Calculated properties

[GGA-PBE] GeSi2 (I-4m2): volume = 21.4 Å³/atom
[rev-vdW-DF2] Cl2CuO2Pb2 (I4/mmm): volume = 18.2 Å³/atom
[GGA-PBEsol] CaSrZrSnO6 (F-43m): volume = 13.6 Å³/atom
[LDA] BGaP2 (R3m): volume = 15.6 Å³/atom
[PBE+D3(BJ)] SeTeW (P-6m2): volume = 22.0 Å³/atom
[EAM (force field)] AlWMo (Imm2), at 16 GPa: volume = 15.7 Å³/atom
[MACE-MPA-0 (machine-learned potential)] Ag2Ni3Sn2 (C2/m), -1.2% equibiaxial strain in (001): volume = 17.5 Å³/atom
[GGA-PBE] Cd2SSe (R3m): volume = 28.3 Å³/atom
[LDA] ScInN2 (P4/mmm), at 3 GPa: volume = 11.4 Å³/atom
[GGA-PBE] Ag2AsClTl2 (Pmn2_1), +2% [001] uniaxial strain: volume = 29.0 Å³/atom
[PBE+U] Sr3V2AlO9 (Cm): volume = 11.7 Å³/atom
[GGA-PBE] Cd7SSe2Te4 (Cm), -1.6% equibiaxial strain in (001): volume = 32.4 Å³/atom
[PBE+D3(BJ)] AsSbSe2Te (R3m): volume = 25.7 Å³/atom
[PET-OMAD-S (machine-learned potential)] delafossite-type copper tantalum nitride, -1% [1-100] uniaxial strain: volume = 12.1 Å³/atom; vs measured: unstrained CuTaN2 (R-3m): volume = 12.38 Å³/atom (293 K, diffraction)
[PET-OMat-S (machine-learned potential)] rock-salt germanium monosulfide (Fm-3m): volume = 20.1 Å³/atom; vs measured: GeS (Pnma): volume = 20.48 Å³/atom (diffraction)
[r²SCAN] O6PbSc2Sr (P4/mmm), under 2 GPa: volume = 13.7 Å³/atom
[PET-OMat-S (machine-learned potential)] marcasite FeS2 (Pnnm), -1.5% biaxial strain in the (001) plane: volume = 13.3 Å³/atom; vs measured: unstrained FeS2 (Pnnm): volume = 13.61 Å³/atom (diffraction)
[MACE-MPA-0 (machine-learned potential)] BaO6SnZr2 (P4/mmm), under 8 GPa: volume = 14.4 Å³/atom
[r²SCAN] C5WZr4 (R-3m), -1% equibiaxial strain in (0001): volume = 12.3 Å³/atom
[r2SCAN+D3(BJ)] Al3GaP2Sb2 (P-4m2), +2% equibiaxial strain in (001): volume = 24.6 Å³/atom
[r²SCAN] MoP (P-6m2): volume = 14.4 Å³/atom; vs measured: volume = 14.35 Å³/atom (diffraction)
[GGA-PBEsol] Cd2PtZn (P4/mmm), -2% [001] uniaxial strain: volume = 17.2 Å³/atom
[r²SCAN] HfSe4Zr (P-4m2): volume = 23.9 Å³/atom
[PET-OMAD-S (machine-learned potential)] C3Ge3Si4Sn2 (P3m1): volume = 17.3 Å³/atom
[WC] wurtzite LiF (P63mc), -2% biaxial strain in the (0001) plane: volume = 9.9 Å³/atom; vs measured: unstrained LiF (Fm-3m): volume = 8.17 Å³/atom (diffraction)
[PET-OMat-S (machine-learned potential)] Cu2Se (copper(I) selenide) (Pn-3m): volume = 23.5 Å³/atom; vs measured: Cu2Se (F-43m): volume = 16.60 Å³/atom (diffraction)
[GGA-PBEsol] MnCoPt (P3m1): volume = 12.7 Å³/atom
[GGA-PBE] cubic Cs3Sb (Fm-3m): volume = 51.1 Å³/atom
[GGA-PBEsol] CGa2S (R3m): volume = 16.3 Å³/atom
[GGA-PBE] CoMgO6Ti2 (R3): volume = 10.5 Å³/atom
[LDA] rock-salt scandium nitride (Fm-3m), -2.4% [110] uniaxial strain: volume = 10.7 Å³/atom; vs measured: unstrained ScN (Fm-3m): volume = 10.94 Å³/atom (diffraction)
[GGA-PBE] Co2PtPd (Cmmm): volume = 13.4 Å³/atom